Calculated properties

| crystal | space group | case | method | result | expt. |
|---|---|---|---|---|---|
| tetragonal MgLa2Li3Al4 | P-4m2, No. 115 | - | r²SCAN | K_0 37 GPa | - |
| hexagonal lithium iodate | - | +2% strain applied along the [0001] axis | WC | calculated energy band gap 3.3 eV | unstrained LiIO3 (P63): band gap = 4.43 eV (experimental indirect gap at room temperature) |
| cubic Pb3WO6 | Fm-3m, No. 225 | under 3 GPa | r²SCAN | unit cell dimension a 8.540 angstrom; ρ 9.614 g/cm^3; average nearest-neighbor distance 2.179 angstrom | - |
| trigonal strontium metatantalate | P-31m, No. 162 | biaxial ε_∥ = +1.2%, (10-10) plane | r2SCANh | calculated energy band gap 5.8 eV | unstrained SrTa2O6 (Pnma): band gap = 4.4 eV (powder, diffuse-reflection absorption spectroscopy) |
| orthorhombic UCo2Si2 | Fmmm, No. 69 | biaxial ε_∥ = +3%, (001) plane | r²SCAN | density of states within about 0.4 eV of the Fermi energy 0.678 states/eV per atom; near-E_F spin polarization 9.37 %; maximum site-projected spin moment 2.203 Bohr magnetons | - |
| trigonal barium tetragermanate | P321, No. 150 | biaxial ε_∥ = -0.8%, (11-20) plane | HSE | calculated energy band gap 5.3 eV | - |
| trigonal Nb10Pb7 | P-31m, No. 162 | - | r²SCAN | K_0 111 GPa | - |
| Hf2Si | P-62m | - | BEEF-vdW | formation energy per atom -0.7 eV/atom | Hf2Si (I4/mcm): formation enthalpy = -190 kJ/mol (298 K) |